r2SCAN+D3(BJ) run on Cs2ReFBr5 [I4mm], (100) surface, 11.2 Å film (remark: not the ground state) finished: net magnetic moment = 0.33 μB/atom
HSE06 run on Ni3In [Pm-3m] (remark: doubtful: the run may have ended in a false, metastable or unconverged electronic or spin state) finished: net magnetic moment = 0.34 μB/atom
r2SCAN run on monoclinic NiCu (001) [#12], 7.7-Å-thick slab finished: net magnetic moment = 0.23 μB/atom
HSE06 run on RbDyO2 [R-3m] finished: net magnetic moment = 1.25 μB/atom
HSE06 run on orthorhombic MnBiS2Cl (010) [#62], 5.7-Å-thick slab (remark: not the ground state) finished: net magnetic moment = 1.00 μB/atom
PBEsol run on orthorhombic Fe5Ir (010) [#65], 17.3-Å-thick slab finished: net magnetic moment = 2.25 μB/atom
HISS run on trigonal RuRhCoAl (11-20) [#156], 8.2-Å-thick slab finished: net magnetic moment = 1.14 μB/atom
HSE06 run on trigonal Co2Pd3Ni (11-20) [#156], 5.3-Å-thick slab finished: net magnetic moment = 0.99 μB/atom
r2SCAN run on orthorhombic CoNi3Al3 (100) [#44], 6.6-Å-thick slab finished: net magnetic moment = 0.32 μB/atom
HISS run on LiFeAl2O6 [C2/m], (010) surface, 12.6 Å film (remark: not the ground state) finished: net magnetic moment = 0.30 μB/atom
HISS run on cubic GdNi4In [#216] finished: net magnetic moment = 1.51 μB/atom; vs experiment: saturation moment per atom = 1.15 μB (powder, 2 K, SQUID magnetometry)
PBEsol run on tetragonal Co2Fe [#140] finished: net magnetic moment = 1.56 μB/atom
PBEsol run on In8Se, (100) thin film, thickness of about 11 Å, with substitution of the outermost In by Fe finished: net magnetic moment = 0.54 μB/atom
r2SCAN run on rhombohedral CoCuAl5 (11-20) [#160], 7.0-Å-thick slab finished: net magnetic moment = 0.20 μB/atom
mTASK run on rhombohedral NaNdSe2 [#166] finished: net magnetic moment = 0.75 μB/atom
EV93 run on tetragonal Ag2Co6CuIrAl6 [#107] finished: net magnetic moment = 0.54 μB/atom